Calculated properties

GGA-PBE predicts that NiCuAl3 [P3m1] has a product of resistivity and electron mean free path along the c direction of 17.76 10⁻¹⁶ Ω m².

rigid-ion Morse (force field) gives O4SiSn [Cmmm] ([100]–[001] shear strain: +1.8%) an E_strain of 2.597 meV per atom and a shear stress σs of 4.582 GPa.

MACE-MPA-0 (machine-learned potential) gives SSn2Te [P4/mmm] (at a pressure of 2 GPa) an atomic volume of 28.0 Å³/atom.

GGA-PBE predicts that Cd2STe [P3m1] (P3m1-ordered, unlike-pair fraction 12%) (remark: doubtful: it includes the strain energy of another functional's geometry) has an energy relative to the P3m1 ordering with 25% unlike pairs of -1.003 meV per atom.

GGA-PBEsol predicts that Si2Sn [P-3m1] has a ρ_calc of 3.947 g/cc, an average nearest-neighbor distance of 2.449 Å, a unit cell dimension a of 4.103 Å, a c-axis length of 10.09 Å and an average distance from the Sn site to its 4 nearest neighbors of 2.560 Å.

LDA gives a 2D slab of InSbSeTe2 (both in-plane lattice constants changed by +1%) (remark: doubtful) an ionisation energy of 5.66 eV.

WC gives As2Ga3In3N4 [P3m1] (remark: doubtful: it includes the strain energy of another functional's geometry) a ΔHf of -0.14 eV/atom.

GGA-PBEsol predicts that Cr3N5TaV [Cm] (uniaxial strain ε = +3.6% along [010]) has a unit cell dimension a of 11.51 Å, a b-axis lattice constant of 2.843 Å, a c-axis length of 5.380 Å, a ρ_calc of 8.676 g/cc, an average nearest-neighbor distance of 2.003 Å and a shortest bond length from Ta to its first coordination sphere of 2.078 Å.

GGA-PBEsol gives Cl6K5Rb [C2/m] (ε_biax = +2.25% in the (100) plane) an electron band mass of 0.44 mₑ.

LDA predicts that Be3Ga [P-6m2] (remark: doubtful) has an average band velocity magnitude at EF of 12.57 10⁵ m/s.

GGA-PBE predicts that N3RuZr2 [P-3m1] has an atomic volume of 11.2 Å³/atom.

GGA-PBEsol gives N2NbTa [P-6] (ε_biax = -1% in the (0001) plane) (remark: doubtful) a DOS near EF (about ±0.4 eV) of 0.132 states/eV per atom.

rVV10 predicts that Cl6Cu2Re [R-3] (remark: not the ground state) has a hole effective mass (harmonic mean over directions) of 1.903 mₑ and a largest local spin magnetic moment μ_spin of 1.665 μB.

r²SCAN+SOC gives AgAu2Sn3 [P-3m1] (same cell size and shape as Au2CuSn3) a DOS near EF (about ±0.4 eV) of 0.300 states/eV per atom.

r²SCAN gives ThCr2Si2-type As2BaCo2 [I4/mmm] an atomic volume of 19.7 Å³/atom.

GGA-PBE gives Al2I2P2Zn [C2] ((001) plane strained biaxially by +2%, remaining dimensions unchanged) a hole effective mass (harmonic mean over directions) of 0.829 mₑ, an E_strain of 5.577 meV per atom and a mean in-plane stress (negative in compression) of 1.556 GPa.

GGA-PBE predicts that NiAs-type PtSb (ε_biax = +1% in the (11-20) plane) has a DOS near EF (about ±0.2 eV) of 0.493 states/eV per atom, an E_strain of 2.267 meV per atom and a mean in-plane stress (negative in compression) of 1.496 GPa.

MACE-MPA-0 (machine-learned potential) predicts that InCu7O4 [C2/m] has a lowest zone-center optical phonon frequency (negative if imaginary) of 36.91 1/cm.

GGA-PBE predicts that Mo5N6Zr [C2/m] (ε_biax = +3% in the (010) plane) has a calculated bandgap energy of 0.00 eV.

HSE06 predicts that FeHf2NbO8 [Cmm2] has a magnetic moment per atom of 0.42 Bohr magnetons per atom.

GGA-PBEsol gives CGeSi4 [P3m1] an atomic volume of 17.0 Å³/atom.

LDA gives beta-diantimony tetroxide a calculated bandgap energy of 2.00 eV. Experiment gives SbO2 (Pna21) a band gap of 3.26 eV (powder, UV-vis absorption at room temperature).

MS2 predicts that CdMg3Se6Zn2 [P3m1] has a calculated bandgap energy of 1.61 eV.

SevenNet-0 (machine-learned potential) predicts that SnZn4O5 [R3m] has a ΔHf of -1.34 eV/atom.

PBE+D3(BJ) predicts that AlGaIn2Sb4 [P-4m2] (uniaxial strain ε = +1% along [001]) has an atomic volume of 31.8 Å³/atom.

LDA gives monoclinic cobalt monogermanide [C2/m] (ε_biax = +2.4% in the (001) plane) a unit cell dimension a of 11.71 Å, a b-axis lattice constant of 3.760 Å, a c-axis length of 4.756 Å, a ρ_calc of 8.469 g/cc, an average nearest-neighbor distance of 2.364 Å and a shortest bond length from Co to its first coordination sphere of 2.359 Å. Measurements on CoGe (C2/m) find a = 11.65, b = 3.807, c = 4.945 Å (on the paper's own axes). Measurements on unstrained CoGe (Ni3Sn4 type, C2/m) find a density of 8.24 g/cm³ (pycnometric).

GFN1-xTB (tight binding) gives Al2As2GaP [I-4m2] a lowest zone-center optical phonon frequency (negative if imaginary) of 63.78 1/cm.

GGA-PBEsol predicts that Fe6GaSn [P4/mmm] (at a pressure of 10 GPa) has an atomic volume of 11.9 Å³/atom.

GGA-PBE gives layered hexagonal aluminum nitride (ε_biax = +0.75% in the (10-10) plane) a c-axis length of 4.218 Å, a ρ_calc of 3.390 g/cc, an average nearest-neighbor distance of 1.912 Å, a shortest bond length from N to its first coordination sphere of 1.912 Å, a longest center-to-vertex distance in the N coordination polyhedron of 2.109 Å and an εzz (z normal to the (10-10) plane) of -0.667 %. Experimentally, unstrained AlN (phase not stated) has a density of 3.26 g/cm³ (298 K, hexagonal).

GGA-PBE predicts that spinel nickel cobalt sulfide (uniaxial strain ε = +3% along [001]) has a DOS near EF (about ±0.4 eV) of 0.553 states/eV per atom.

HSE06 predicts that CdF4Mg [Cmmm] (ε_biax = +3% in the (010) plane) has a calculated minimum direct energy gap of 6.428 eV.

GGA-PBE gives CuAu2Sb2 [I4/mmm] a ΔHf of 0.27 eV/atom.